First-principles data

| Crystal | Symmetry | Case | expt. | Method | Remark | Mean atomic volume [Å³ per atom] |
|---|---|---|---|---|---|---|
| rhombohedral Ag<sub>5</sub>Sb | R32, no. 155 | - | - | GGA-PBEsol | - | 18 |
| hexagonal SiO<sub>2</sub> (silica) | P6<sub>2</sub>22, no. 180 | -1% (11-20) biaxial strain | unstrained SiO2 (P6222): volume = 13.23 Å³/atom (diffraction) | r²SCAN | - | 14 |
| Ta2Nb2CN3 | P-6m2 | - | - | SevenNet-l3i5 (machine-learned potential) | - | 11 |
| Ga | Fm-3m | - | Ga (Cmcm): volume = 18.68 Å³/atom (257 K, diffraction) | MACE-MPA-0 (machine-learned potential) | - | 19 |
| hexagonal Ni<sub>7</sub>Eu<sub>3</sub>B<sub>2</sub> | P-6m2, no. 187 | - | - | PBE+U | - | 15 |
| hexagonal Ga<sub>3</sub>Mn<sub>6</sub>MgAs<sub>3</sub> | P-6m2, no. 187 | - | - | PET-OMat-S (machine-learned potential) | - | 14 |
| hexagonal CdS (cadmium sulfide) | P6<sub>3</sub>/mmc, no. 194 | +3% (11-20) biaxial strain | unstrained CdS (F-43m): volume = 24.81 Å³/atom (diffraction) | GGA-PBE | - | 22 |
| trigonal IrOTe | P3m1, no. 156 | - | - | rev-vdW-DF2 | - | 17 |
| Ruddlesden–Popper Ti<sub>3</sub>La<sub>2</sub>Na<sub>2</sub>O<sub>10</sub> | - | at 8 GPa | Ti3La2Na2O10 (I4/mmm) at ambient pressure: volume = 12.36 Å³/atom (diffraction) | GGA-PBEsol | - | 12 |
| monoclinic MgGeO<sub>2</sub> | Cm, no. 8 | at 2 GPa | - | rev-vdW-DF2 | - | 12 |
| rhombohedral ReSTe | R3m, no. 160 | -1% (0001) biaxial strain | unstrained ReSTe (F-43m): volume = 21.11 Å³/atom (296 K, diffraction) | PBE+D3(BJ) | - | 20 |
| tetragonal GaIn<sub>2</sub>As<sub>3</sub> | I-4m2, no. 119 | +3% (001) biaxial strain | - | PET-OMAD-S (machine-learned potential) | - | 27 |
| purple plague (AuAl<sub>2</sub>) | - | - | volume = 18.00 Å³/atom (diffraction) | LDA | - | 18 |
| LuNi2B2C | I4/mmm | +2.4% biaxial strain in the (110) plane | - | optB88-vdW | - | 11 |
| orthorhombic SiC (silicon carbide) | Pmma, no. 51 | at 2 GPa | SiC (R3m) at ambient pressure: volume = 10.33 Å³/atom (diffraction) | GFN1-xTB (tight binding) | doubtful: it relaxed to a cell whose proportions differ from the given one's by over 8% | 11 |
| CdMnTe2 | Cm | +0.75% biaxial strain in the (001) plane | - | CHGNet 0.3.0 (machine-learned potential) | - | 34 |
| trigonal CSi<sub>11</sub> | P3m1, no. 156 | - | - | MACE-MPA-0 (machine-learned potential) | - | 19 |
| tetragonal RuHfSr<sub>2</sub>O<sub>6</sub> | P4/mbm, no. 127 | - | - | LDA | - | 12 |
| hexagonal ScI<sub>3</sub>O<sub>9</sub> | P6<sub>3</sub>, no. 173 | - | ScI3O9 (R-3): volume = 14.67 Å³/atom (diffraction) | SevenNet-0 (machine-learned potential) | - | 17 |
| TaVN2 | P3m1 | -3% uniaxial strain along [0001] | - | PET-OMat-S (machine-learned potential) | - | 11 |
| trigonal Zn<sub>2</sub>CdMgO<sub>4</sub> | P3m1, no. 156 | ordering with P3m1 symmetry, 10% of pairs unlike | - | MACE-MPA-0 (machine-learned potential) | - | 13 |
| rock-salt LaSb | Fm-3m | - | volume = 33.93 Å³/atom (diffraction) | PBE+D3 | - | 34 |
| AlN (aluminum nitride) | - | +0.75% (0001) biaxial strain | unstrained AlN (P63mc): volume = 10.43 Å³/atom (diffraction) | r²SCAN | - | 11 |
| tetragonal ordered GaP<sub>0.25</sub>As<sub>0.75</sub> | I-42m, no. 121 | -1.5% (001) biaxial strain | - | GGA-PBE | - | 23 |
| cubic Laves phase Al<sub>2</sub>Lu | Fd-3m, no. 227 | - | - | revTPSS | - | 17 |
| paraelectric lithium niobate | R-3c, no. 167 | -3% (0001) biaxial strain | unstrained LiNbO3 (R-3c): volume = 10.29 Å³/atom (diffraction) | rev-vdW-DF2 | - | 10 |
| BaTiO3 | Amm2 | at 10 GPa | BaTiO3 (Amm2) at ambient pressure: volume = 12.85 Å³/atom (diffraction) | MACE-MPA-0 (machine-learned potential) | - | 13 |
| C54 titanium disilicide | Fddd, no. 70 | +1% strain applied along the [010] axis | unstrained TiSi2 (Fddd): volume = 14.14 Å³/atom (diffraction) | GGA-PBEsol | - | 14 |
| hexagonal HfSiC<sub>2</sub> | P6<sub>3</sub>mc, no. 186 | +1.5% strain applied along the [11-20] axis | - | CHGNet 0.3.0 (machine-learned potential) | - | 13 |
| Ruddlesden-Popper Sr2SnO4 | I4/mmm | - | - | rigid-ion Morse (force field) | - | 15 |
| 3R-copper indium oxide | - | -1% strain applied along the [0001] axis | unstrained CuInO2 (R-3m): volume = 13.60 Å³/atom (diffraction) | r²SCAN | - | 14 |
| Cr3Ge | Pm-3n | - | - | GGA-PBE | - | 12 |